DFT results

Calculations on a sheet of CdCl2 (R-3m) (2 layers) with PBE+D3(BJ) yield a cleavage energy of 0.20 J/m². With HSE06@PBE, we obtain for ordered W0.75Mo0.25STe (#6) a computed band gap of 0.91 eV. With LAK, we obtain for a neutral vacancy on the strontium sublattice (V_{Sr}) (next to 12 Sr) in ordered Ba0.2Sr0.8 (#166) (simulation box of 35 atoms) a density of states within about 0.4 eV of the Fermi level of 1.227 states/eV per atom. With DFT (PBEsol), we obtain for orthorhombic BaCl2 (Pnma) a highest zone-centre vibration of the computed cell of 204.5 cm⁻¹. Calculations on a neutral copper interstitial defect (Cu_{i}) in ordered MgS0.8Te0.2 (#166) (30-atom supercell, elemental reference states) with PET-MAD-S 1.6 (machine-learned potential) yield a formation energy of 1.47 eV. Calculations on the neutral selenium self-interstitial (Se_{i}) in ordered InSe0.75S0.25 (#156) (simulation box of 32 atoms) with PBE+D3(BJ) yield a largest shift of a host atom of 1.226 Å. Calculations on Li2ScBiS4(010) (#12) (7.6-Å-thick slab) with DFT-LDA yield an electron affinity of 3.32 eV. With vdW-DF2, we obtain for a nanosheet of ordered Hf0.25Zr0.75S3 (remark: doubtful: it includes the strain energy of another functional's geometry) an energy of mixing from ZrS3 and HfS3 as such sheets of 0.118 meV/atom. When RbGeCl3 (P21/m) is measured, a = 7.988, b = 6.941, c = 5.8 Å (diffraction, on the paper's own axes). With DFT (PBEsol), we obtain for RbGeCl3 (#11) (remark: doubtful) a lattice constant c of 7.841 Å. Calculations on the (110) surface of chalcopyrite AgInSe2 (I-42d) (10.9 Å film) with DFT-LDA yield a surface energy of 0.45 J/m². Calculations on BiSbSe3 (#160) with rev-vdW-DF2 yield an elastic constant C44 of 26.11 GPa and a Poisson's ratio (Hill average) of 0.243. With DFT (PBEsol), we obtain for a sheet of WMoSe4 (Pmmn) (2 layers) an ionization potential of 5.00 eV. With PET-OMAD-S (machine-learned potential), we obtain for InSb7 (#229) (remark: doubtful: the cell and its end members may not have kept one structure) an energy of mixing from In and Sb in the I4/mmm structure of -11.73 meV/atom. With PBE+D3(BJ), we obtain for AuCuSn2(010) (#44) (10.5-Å-thick slab) a work function of 4.52 eV. With DFT (PBE), we obtain for TaZrN (#157) (remark: doubtful: it includes the strain energy of another functional's geometry) a formation energy of -1.09 eV per atom. When InSb (F-43m) is measured, the formation enthalpy is -30.5 kJ/mol (cubic, 298 K). Calculations on InSb-I with MACE-MPA-0+D3(BJ) (machine-learned potential) yield a formation energy of -0.04 eV per atom.